Task: estimate the PET-MAD-S 1.6 (machine-learned potential) result for dimagnesium silicide (Mg2Si) (space group No. 225).
Answer: bulk modulus 61 GPa
When Mg2Si (Fm-3m) is measured, the bulk modulus is 55 GPa.

Q: What does SevenNet-l3i5 (machine-learned potential) give for Ag1 As2 Co1 (space group No. 164)?
A: The bulk modulus is 99 GPa.

Task: estimate the MACE-MPA-0 (machine-learned potential) result for As1 Ga1 Ni1 Pd1 (space group No. 31).
Answer: bulk modulus 103 GPa

Task: estimate the PET-OMat-S (machine-learned potential) result for In2PAs (space group P213).
Answer: bulk modulus 50 GPa

Task: estimate the MACE-MPA-0 (machine-learned potential) result for MgScPtSi (space group P63mc).
Answer: bulk modulus 123 GPa

Task: estimate the EAM (force field) result for Mo2 Ta1 W1 (space group No. 35).
Answer: bulk modulus 258 GPa

Task: estimate the MACE-MPA-0 (machine-learned potential) result for Mg3LiAu2 (space group P-3m1).
Answer: bulk modulus 57 GPa

Task: estimate the MACE-MPA-0 (machine-learned potential) result for ordered PdTe0.5S1.5 (space group No. 4).
Answer: bulk modulus 82 GPa

Q: What does PET-OMAD-S (machine-learned potential) give for Al4AsPS3 (space group P-6m2)?
A: The bulk modulus is 81 GPa.

Task: estimate the EAM (force field) result for Co1 Ni1 Pt2 (space group No. 139).
Answer: bulk modulus 223 GPa

Task: estimate the r2SCAN+D4 result for zinc blende copper monobromide.
Answer: bulk modulus 52 GPa
Experimentally, it has a bulk modulus of 38.7 GPa.

Task: estimate the PET-OMat-S (machine-learned potential) result for C2 Si1 W1 (space group No. 186).
Answer: bulk modulus 218 GPa

Task: estimate the PET-OMat-S (machine-learned potential) result for HfNiSi2 (space group Pmn21).
Answer: bulk modulus 146 GPa

Task: estimate the PET-OMAD-S+D3(BJ) (machine-learned potential) result for cubic boron monoarsenide.
Answer: bulk modulus 140 GPa
As measured, BAs (F-43m) has a bulk modulus of 148 GPa (zinc blende).

Q: What does PBEsol give for SnPb2Si3Ge6 (space group P31m)?
A: The bulk modulus is 58 GPa.

Task: estimate the PET-OMat-S (machine-learned potential) result for C1 Hf4 N3 (space group No. 12).
Answer: bulk modulus 250 GPa

Q: What does PET-OMat-S (machine-learned potential) give for HfTiSi4 (space group Amm2)?
A: The bulk modulus is 128 GPa.

Q: What does SevenNet-0 (machine-learned potential) give for Hf1 Ni3 Sn3 Ti1 Zr1 (space group No. 8)?
A: The bulk modulus is 121 GPa.

Q: What does PET-OMAD-S (machine-learned potential) give for Al1 Ga1 In3 N6 Sc1 (space group No. 8)?
A: The bulk modulus is 148 GPa.

Q: What does PBEsol give for alpha-cristobalite germanium(IV) oxide?
A: The bulk modulus is 18 GPa.
Measurements on GeO2 (rutile, P42/mnm) find a bulk modulus of 265 GPa (single crystal, isothermal, K' assumed 4, diamond anvil cell XRD).

Q: What does MACE-MPA-0 (machine-learned potential) give for ordered NiSn0.125Ge0.125Si0.75 (space group No. 38) (remark: doubtful: it relaxed to a cell whose proportions differ from the given one's by over 8%)?
A: The bulk modulus is 158 GPa.

Q: What does r2SCAN give for cubic indium mononitride?
A: The bulk modulus is 140 GPa.
When InN (wurtzite, P63mc) is measured, the bulk modulus is 125.5 GPa (X-ray diffraction).

Q: What does r2SCAN+rVV10 give for Al1 Cd2 Cr3 S8 (space group No. 166)?
A: The bulk modulus is 92 GPa.

Q: What does PBE give for ordered K2AgAs0.5P0.5 (space group No. 38)?
A: The bulk modulus is 21 GPa.